Simulation summary

Compound & Space group & Case & Theory & Remark & Result & measured \\
\hline
Mo2S2SeTe & P3m1 & - & r2SCAN+D3(BJ) & - & lattice constant a 3.290 angstrom; c-axis length 12.96 angstrom & - \\
TaNbN2 & P-3m1 & (10-10) surface, 5.1 Å film & GGA-PBE & - & work function Φ 4.29 eV & - \\
body-centered tetragonal zinc monoxide & - & (100)-oriented surface, 8.3 Å thick & MACE-MPA-0 (machine-learned potential) & - & surface energy per unit area 0.57 J m-2 & - \\
SnPbSSe & No. 160 & - & r²SCAN & - & calculated E$_{gap}$ (HOMO-LUMO) 0.082 eV & - \\
SnWTeSe$_{3}$ & No. 12 & - & r²SCAN & - & V/N 28.3 Å3/atom & - \\
WNbS$_{4}$ & No. 187 & substitutional Cl on the S site (ClS) (next to 3 Nb), Cl doping level: 25% & LDA & doubtful: the average over energy may be far from the value at the Fermi level itself, and can even change the other way & density of electronic states g(E) within roughly 0.4 eV on either side of the Fermi level 0.026 states/eV per atom & - \\
BaPbSn2F8 & C2/m & - & rev-vdW-DF2 & - & formation energy -2.79 eV atom⁻¹ & - \\
Nb2O5 & Pmmn & - & PBE0@PBE & - & calculated minimum direct band gap 5.503 eV & Nb2O5 (orthorhombic T-phase, Pbam): band gap = 3.42 eV (powder, UV-vis spectroscopy) \\